[r2SCAN] KZn(SO₄)Cl (space group P4/n, no. 85): maximum zone-center phonon frequency without the nonanalytic correction = 1178 cm^-1, position of the strongest IR band = 1097 cm^-1, strength of the most intense infrared absorption line normalised to the summed strength of all lines = 55 %, integrated intensity of the strongest infrared band = 2205 km/mol per formula unit, volume-normalized sum of all IR mode intensities = 29.68 km/mol per Å³
[r2SCAN] BiPaO₄ (space group R3̄m, no. 166): optical dielectric constant = 6.19, frequency of the lowest Γ-point optical mode = 51 cm^-1, highest Γ-point phonon frequency including LO–TO splitting = 592 cm^-1, mean polar phonon frequency = 74 cm^-1
[r2SCAN] cesium pyrosulfate (Cs₂S₂O₇) (space group C2, no. 5): net spin moment = 0.00 μB/atom
[r2SCAN] AlB2-type thorium disilicide: logarithmic average phonon frequency ω_log in r2SCAN = 20.0 meV, intrinsic London penetration depth calculated with r²SCAN = 43 nm, ξ0 (clean limit, r2SCAN) = 1414 nm, r2SCAN-calculated λ × mean-squared phonon energy = 360 meV²
[r2SCAN+rVV10] Cs3Sc3Zr2S10 (space group Cm) (remark: without LO-TO splitting): highest phonon wavenumber at q = 0 (without LO–TO splitting) = 349 cm^-1
[r2SCAN] ThZn₂ (space group P6/mmm, no. 191): density = 9.37 g/cm³, energy relative to the most stable decomposition products = 22 meV/atom, E_coh per atom = 3.26 eV/atom, density of states at the Fermi level = 1.08 per eV per atom
[r2SCAN] Na₄LiMg₂AlF₁₂ (space group P2₁, no. 4): ΔHf = -3.47 eV/atom
[r2SCAN] Ta₂Nb (space group I4/mmm, no. 139), wavelength: 885, thickness: 10: colour coordinate a* = 5, b* value = -4, CIELAB chroma = 7, solar-weighted absorptance of a planar surface = 32 %, T_vis (10 nm film) = 36 %, spectral bandwidth of optical hyperbolicity = 0.00 eV
[anisotropic Eliashberg theory in PBEsol] dimolybdenum carbide (Mo₂C) (space group P3̄1m, no. 162): superconducting transition temperature from anisotropic Eliashberg theory = 10.9 K [experiment: Mo2C (phase not stated): superconducting temperature = 2.78 K (possibly carbon-deficient)]
[r2SCAN+rVV10] RaZnCl₄ (space group I4₁/a, no. 88): net spin moment = 0.00 μB/atom
[r2SCAN] TmAg₂SbS₄ (space group P2, no. 3): atomic volume = 22.1 Å3/atom
[r2SCAN with independent particles and HSE06's gap] Na₂BaTi₂N₄ (space group I4₁/acd, no. 142): high-frequency dielectric constant ε∞ in the independent-particle approximation = 5.59, Abbe no. = 10.7, difference in optical absorption threshold between polarizations = 0.06 eV, theoretical maximum solar cell efficiency for a film 500 nm thick = 4.5 %, optical absorption coefficient α at 589 nm = 0.00 per μm
[r2SCAN] AgTaSiO₅ (space group Cc, no. 9): ε∞ (r2SCAN) = 4.07
[r2SCAN] Y2Ir2AlGe3 (space group Immm): net spin moment = 0.00 μB/atom
[r2SCAN] Ruddlesden-Popper strontium orthotitanate: atomic volume = 13.6 Å3/atom [experiment: volume = 13.58 Å³/atom (diffraction)]
[r2SCAN] TiReTc (space group P3̄m1, no. 164): atomic volume = 14.7 Å3/atom
[r2SCAN] NaPd2Sb (space group Fm-3m): atomic volume = 17.4 Å3/atom
[r2SCAN+rVV10] NiAs-type cobalt monoantimonide (space group P6₃/mmc, no. 194): atomic volume = 16.4 Å3/atom [experiment: volume = 16.79 Å³/atom (diffraction)]
[r2SCAN] TaOsGe (space group Pnma, no. 62): density = 15.85 g/cm³, E_coh per atom = 6.89 eV/atom, density of states at the Fermi level = 0.58 per eV per atom
[r2SCAN] Ba₂BP₂ (space group C2/m, no. 12): density = 3.62 g/cm³, energy relative to the most stable decomposition products = 139 meV/atom, E_coh per atom = 4.32 eV/atom, density of states at the Fermi level = 0.45 per eV per atom
[r2SCAN, Reuss's bound at 300 K] Na₂AgP (space group Cmcm, no. 63): bulk modulus (Reuss bound) at 300 K calculated with r²SCAN = 31 GPa
[r2SCAN+rVV10] NaSr₄TlN₂ (space group R3̄m, no. 166): density = 4.30 g/cm³, energy relative to the most stable decomposition products = 17 meV/atom, E_coh per atom = 3.19 eV/atom, density of states at the Fermi level = 0.29 per eV per atom
[HSE06+D3] ZrTiS₆ (space group Pm, no. 6): atomic volume = 18.6 Å3/atom
[r2SCAN+rVV10] CsNa₂Bi (space group Pmmn, no. 59): atomic volume = 39.8 Å3/atom
[r2SCAN] Nb4ZnGaC2 (space group P-6m2): density = 7.59 g/cm³, energy relative to the most stable decomposition products = 45 meV/atom, E_coh per atom = 6.18 eV/atom, density of states at the Fermi level = 0.37 per eV per atom
[r2SCAN] LiZrTe2 (space group P63/mmc): density = 5.82 g/cm³, E_coh per atom = 4.08 eV/atom, density of states at the Fermi level = 0.17 per eV per atom
[PBEsol] SrIr2Ge2 (space group I4/mmm): density = 11.03 g/cm³, density of states at the Fermi level = 0.27 per eV per atom
[r2SCAN] Pd2ZnAl (space group P4/mmm): room-temperature resistivity = 9.2 micro-ohm cm
[r2SCAN] ZrCuSn₂ (space group P4/nmm, no. 129): room-temperature resistivity = 29.2 micro-ohm cm
[r2SCAN+rVV10] CuNbSe₂ (space group P6₃mc, no. 186): density = 7.01 g/cm³, energy relative to the most stable decomposition products = 59 meV/atom, E_coh per atom = 4.79 eV/atom, density of states at the Fermi level = 0.03 per eV per atom
[HSE06] CsNa2NbSe4 (space group I-42m): calculated lowest direct bandgap = 2.53 eV
[r2SCAN] ScAgGe (space group P6̄2m, no. 189): volume-normalized absorption cross-section of a small spherical particle in water, averaged over λ = 400–700 nm = 12.1 μm² per μm³